Cu2O (space group Pn-3m), (111) surface, 7.2 Å film by DFT-PBEsol => calculated electronic band gap 0.60 eV [expt.: bulk Cu2O (cuprite, Pn-3m): band gap 2.17 eV (single crystal, 1.2 K, optical absorption)]
GeSc2S4 (space group I-4m2), (100) surface, 7.8 Å film by DFT (LDA) => calculated electronic band gap 0.48 eV
GaAlAs₂ (112̄0) (space group P3m1, no. 156), 8.0 Å slab by r2SCAN+D4 => calculated electronic band gap 1.81 eV
TaBi (space group I4₁md, no. 109) by DFT-PBE => calculated electronic band gap 0.00 eV
spinel manganese ferrite by DFT-PBEsol (remark: not the ground state) => calculated electronic band gap 0.00 eV [expt.: MnFe2O4 (Fd-3m): band gap 1.5 eV (nanostructure, 6 nm, diffuse reflectance)]
GaSe (gallium selenide) (space group C2/m, no. 12) by HSE06@PBE => calculated electronic band gap 1.37 eV [expt.: GaSe (hexagonal): band gap 2.1 eV (300 K, direct)]
ScAlN₂ (space group R3̄m, no. 166) by WC => calculated electronic band gap 0.66 eV
Si7Ge (space group P-43m) by hybrid DFT (HSE06) => calculated electronic band gap 0.99 eV
pyrite-type ZnSe2 (space group Pa-3), (110) surface, 6.6 Å film by DFT-PBE => calculated electronic band gap 0.79 eV
zincblende SiGe (110) (space group F4̄3m, no. 216), 5.9 Å film with H-terminated surfaces by DFT-PBEsol => calculated electronic band gap 1.44 eV [expt.: Si0.5Ge0.5 (alloy, amorphous): optical gap 1.43 eV (film, hydrogenated a-Si,Ge:H, about 50 at.% Ge, magnetron sputtered, Tauc plot)]
In₃AlGa₂P₃As₃ (101̄0) (space group P31m, no. 157), 18.5 Å slab by HSE06@PBE => calculated electronic band gap 1.28 eV
MgZn2O3 (space group Cmc21), (100) surface, 4.9 Å film by WC => calculated electronic band gap 2.46 eV [expt.: MgZn2O3 (alloy, P63mc): band gap 3.99 eV (film, optical transmission)]
MgZnO₂ (space group P3m1, no. 156) by PBE0@PBE => calculated electronic band gap 4.21 eV [expt.: Mg0.5Zn0.5O (alloy): band gap 4.5 eV (film)]
SiCO₄ (110) (space group C222₁, no. 20), 4.4 Å slab by PBE0@PBE => calculated electronic band gap 9.08 eV
KRbHfCl₆ (space group F4̄3m, no. 216) by DFT-PBEsol => calculated electronic band gap 3.87 eV
wurtzite cadmium selenide (101̄0) (space group P6₃mc, no. 186), 3.8 Å slab by hybrid DFT (HSE06) => calculated electronic band gap 2.62 eV [expt.: bulk CdSe (wurtzite, P63mc): band gap 1.73 eV]